PET-OMat-S (machine-learned potential) gives V3Re (P4/mmm) an atomic volume of 14 Å^3/atom.
rev-vdW-DF2 gives Ge5HfN8 (R-3m) an atomic volume of 11 Å^3/atom.
CHGNet 0.3.0 (machine-learned potential) gives AgCrSeTe (R3m) an atomic volume of 28 Å^3/atom.
PET-OMat-S (machine-learned potential) gives Ge3Sc2Se3Te3 (C2/m) an atomic volume of 26 Å^3/atom.
GGA-PBE predicts that Hf2NbN3 (hafnium niobium nitride) (I4/mmm) has an atomic volume of 11 Å^3/atom.
EAM (force field) gives ordered W0.25Mo0.75 (P2/m) (biaxial ε∥ = +3%, (001) plane) an atomic volume of 16 Å^3/atom.
GGA-PBE predicts that Sr2PtO2S2 (Imm2) has an atomic volume of 19 Å^3/atom.
GGA-PBE predicts that MgLaHg2 (Fm-3m) (+1% uniaxial strain along [110]) has an atomic volume of 26 Å^3/atom.
GGA-PBEsol gives ferrous chloride (Pnn2) an atomic volume of 19 Å^3/atom. Measurements on FeCl2 (R-3m) find a volume of 21.91 Å³/atom (diffraction).
LDA gives TiVW intermetallic (Imma) an atomic volume of 15 Å^3/atom.
r²SCAN gives Ca3Ga intermetallic (Fm-3m) an atomic volume of 30 Å^3/atom.
GGA-PBE gives AlB5N4P2 (Cm) an atomic volume of 11 Å^3/atom.
PET-MAD-S 1.6 (machine-learned potential) gives ordered Mg0.5Hg0.5S (R3m) (biaxial ε∥ = +3%, (0001) plane) an atomic volume of 25 Å^3/atom.
MACE-MPA-0 (machine-learned potential) predicts that Li2VSe2 (lithium vanadium selenide) (P-4m2) has an atomic volume of 21 Å^3/atom.
PET-MAD-S 1.6+D3(BJ) (machine-learned potential) gives YSc2InN4 (yttrium scandium indium nitride) (R3m) an atomic volume of 12 Å^3/atom.
LDA gives TiMo3S8 (titanium molybdenum sulfide) (Imm2) an atomic volume of 17 Å^3/atom.
GFN1-xTB (tight binding) predicts that ordered Zr0.75Hf0.25Se2 (Pmm2) (remark: doubtful: it relaxed to a cell whose proportions differ from the given one's by over 8%) has an atomic volume of 25 Å^3/atom.
PET-OMat-S (machine-learned potential) predicts that chalcopyrite silver indium telluride has an atomic volume of 35 Å^3/atom. In experiments on it, the volume is 33.02 Å³/atom (diffraction).
GGA-PBEsol gives La2OSe2 (P21/c) (+1.6% biaxial strain in the (001) plane) an atomic volume of 24 Å^3/atom.
GGA-PBEsol gives wurtzite CdSe (P63mc) an atomic volume of 28 Å^3/atom. Experimentally, it has a volume of 28.05 Å³/atom (diffraction).
GGA-PBEsol predicts that TaVSe5 (I4mm) has an atomic volume of 36 Å^3/atom.
GGA-PBEsol gives Co3GeRuSi3 (R3) (biaxial ε∥ = -1.5%, (0001) plane) an atomic volume of 11 Å^3/atom.
GGA-PBEsol predicts that ordered Hf0.75Zr0.25O2 (Pmm2) (2 GPa) has an atomic volume of 11 Å^3/atom.
LDA gives hexagonal close-packed cadmium an atomic volume of 19 Å^3/atom. Measurements on Cd (P63/mmc) find a volume of 21.59 Å³/atom (diffraction).
GGA-PBE predicts that NiAs-type BaO (P63/mmc) has an atomic volume of 21 Å^3/atom.
PET-MAD-S 1.6 (machine-learned potential) predicts that CdHgZnS3 (cadmium mercury zinc sulfide) (P3m1) has an atomic volume of 24 Å^3/atom.
GFN1-xTB (tight binding) gives 8H-silicon carbide (P63mc) ([1-100] axis strained uniaxially by -0.5%) an atomic volume of 11 Å^3/atom. Experiment gives unstrained SiC (8-layer polytype, P63mc) a volume of 10.34 Å³/atom (diffraction).
GFN1-xTB (tight binding) gives Ga5AlP6 (gallium aluminum phosphide) (P3m1) (biaxial ε∥ = -1%, (0001) plane) an atomic volume of 22 Å^3/atom.
PET-OMat-S (machine-learned potential) predicts that YZrRh4 (F-43m) (at 15 GPa) has an atomic volume of 16 Å^3/atom.
GGA-PBE gives ZrWO5 (zirconium tungsten oxide) (I4mm) an atomic volume of 20 Å^3/atom.
GGA-PBEsol gives CaS3 (Pmm2) an atomic volume of 21 Å^3/atom.
GGA-PBE gives Au (Fm-3m) an atomic volume of 18 Å^3/atom. Experimentally, it has a volume of 16.96 Å³/atom (diffraction).